r2SCAN run on Pd (palladium) finished: a = 3.914 angstrom [lab value: a = 3.89 Å (cubic)]
PBE run on ordered Sn0.5Si0.5C (P3m1) finished: conduction-band effective mass = 0.37 m_0
PET-OMat-S (machine-learned potential) run on VTaC2 (I41/amd), Mn substituting for Ta, 1 in 8 finished: substitution energy = 1.9 eV
PBE+D3(BJ) run on In5GaSe6 (Cm), sheet, 2 layers finished: mean NN distance = 2.612 angstrom, geometric thickness (center to center of the outermost atoms) = 13.76 angstrom, average interlayer spacing = 8.282 angstrom
PBE run on Pb4 Se3 Sn1 Te2 (R3m), (11-20) face, 8.9-Å-thick slab finished: surface energy = 0.2 J m-2
LDA run on Cd1 Ga1 In1 Se4 (I-4) finished: conduction-band effective mass = 0.10 m_0
r2SCAN run on Ge5 Mg1 Mn6 Sn1 (P-6m2) finished: average DOS within approximately ±0.4 eV of the Fermi level = 0.450 states/eV per atom, DOS spin polarization near EF = -6.27 %, highest spin moment of any atom = 2.671 μB, excess enthalpy over a mechanical mixture of P6/mmm MgMn6Sn6 and P6/mmm MgMn6Ge6 = 26.48 meV per atom
LDA+SOC run on Ga3 In1 S2 Se1 Te1 (P3m1) (remark: doubtful: it includes the strain energy of another functional's geometry) finished: excess enthalpy over a mechanical mixture of P3m1 In4TeSeS2 and P3m1 Ga4TeSeS2 = 4.733 meV per atom
PBE run on YB2C2 (P4/mbm), (101) surface, 10.2 Å film finished: work function = 3.5 eV
r2SCAN run on In4GaSb2As3 (Cm) finished: excess enthalpy over a mechanical mixture of Imm2 In4GaAs5 and Imm2 In4GaSb5 = 24.50 meV per atom
PBE run on C1 N3 Zr4 (R-3m), hafnium at the zirconium position (next to 6 N), 6.25% Hf doping finished: average DOS within approximately ±0.4 eV of the Fermi level = 0.276 states/eV per atom
PBEsol run on C2 Si1 Ta1 (P3m1) finished: average DOS within approximately ±0.4 eV of the Fermi level = 0.228 states/eV per atom
PBEsol run on greenockite (cadmium sulfide), (11-20) face, 12.4-Å-thick slab finished: mean NN distance = 2.485 angstrom, vertical distance between the film's topmost and bottommost nuclei = 10.64 angstrom, shortest interatomic distance = 2.441 angstrom
r2SCAN run on cubic Laves phase yttrium dialuminide, tin at the aluminum position, 1 of 16 replaced finished: substitution energy = 0.1 eV
revPBE+D3(BJ) run on wurtzite germanium carbide, (10-10) face, film thickness: 8.4 Å, termination: H finished: CBM depth below vacuum = 1.5 eV
PBEsol run on NaCl-type erbium phosphide, (001) face, 5.6-Å-thick slab (remark: not the ground state) finished: mean NN distance = 2.778 angstrom, vertical distance between the film's topmost and bottommost nuclei = 2.930 angstrom, shortest interatomic distance = 2.778 angstrom
optB88-vdW run on ordered PtGe0.5Si0.5 (Pmn2_1), (100) face, 5.5-Å-thick slab finished: work function = 5.0 eV
r2SCAN run on Sb4S3Te2Se (Pm) (remark: doubtful: it includes the strain energy of another functional's geometry) finished: formation energy per atom = -0.2 eV/atom
PBEsol run on Ta (tantalum), (111) surface slab, thickness of about 13 Å, with substitution of the outermost Ta by Au finished: mean NN distance = 2.750 angstrom, geometric thickness (center to center of the outermost atoms) = 11.77 angstrom, nearest-neighbour separation between a substitutional atom and the host film = 2.617 angstrom
PBE run on LaNiBP (P4/nmm) (remark: doubtful: it includes the strain energy of another functional's geometry) finished: formation energy per atom = -0.7 eV/atom
LDA run on ordered Ga0.5Al1.5O3 (R-3) (remark: doubtful: it includes the strain energy of another functional's geometry) finished: formation energy per atom = -3.1 eV/atom
PET-OMat-S+D3(BJ) (machine-learned potential) run on W2Se3Te (Pmc21) (remark: without LO-TO splitting) finished: highest-frequency Γ mode without LO–TO splitting = 292 cm^-1
optB88-vdW run on LaSe, (110) film, about 8 Å thick, with Y for the outermost La finished: average DOS within approximately ±0.2 eV of the Fermi level = 0.613 states/eV per atom
r2SCAN+D3(BJ)-ATM run on ZnIn2S4 (zinc indium sulfide) (P6_3mc), free-standing 2D crystal, 2-layer slab finished: cleaving energy = 0.6 J m-2
r2SCAN+SOC run on La1 Th3 Zn2 (Fmm2) finished: average DOS within approximately ±0.2 eV of the Fermi level = 1.047 states/eV per atom
r2SCAN run on Mo1 Se2 Te2 W1 (P3m1), bismuth at the selenium position (site 1 of 4), 1 of 16 replaced (remark: doubtful: the moment doesn't fit the electron count, so bands are partly filled on this k-mesh) finished: net spin magnetization integrated over the cell = 0.629 μB, highest spin moment of any atom = 0.174 μB
PBEsol run on Pt1 Te1 (R-3m) finished: a = 3.977 angstrom, unit-cell parameter c = 19.72 angstrom [lab value: a = 3.953, c = 19.794 Å (single crystal, 200 K, single-crystal X-ray diffraction)]
PBE run on quartz (silica) (P3_121), (0001) face, 5.5-Å-thick slab (remark: doubtful: it includes the strain energy of another functional's geometry) finished: surface energy = 2.3 J m-2 [lab value: SiO2 (quartz, P3121): mean surface energy = 0.78 J/m² (powder)]
WC run on ordered NbAs0.5P0.5 (Imm2), (010) face, 3.4-Å-thick slab (remark: doubtful: the gap is so narrow that the bands may be crossed or inverted) finished: theoretical band-gap energy = 0.1 eV
MACE-MPA-0 (machine-learned potential) run on Hf1 O4 Sn1 (Cmmm), neutral hafnium on the tin site, biaxially strained by +1.6% in the (100) plane (tetragonal {110}), cell of 24 atoms, relative to the elemental phases finished: defect formation enthalpy ΔHf = -5.6 eV
LDA run on Au5 Fe3 (P2/m) finished: theoretical density = 16.09 g/cm3, mean NN distance = 2.644 angstrom, a = 4.724 angstrom, unit-cell edge length b = 2.825 angstrom, unit-cell parameter c = 9.087 angstrom, lattice angle β of the conventional cell = 101.2 °
PBE+D3(BJ) run on rutile tin dioxide, (100) face, 9.5-Å-thick slab (remark: doubtful: it includes the strain energy of another functional's geometry) finished: surface energy = 1.5 J m-2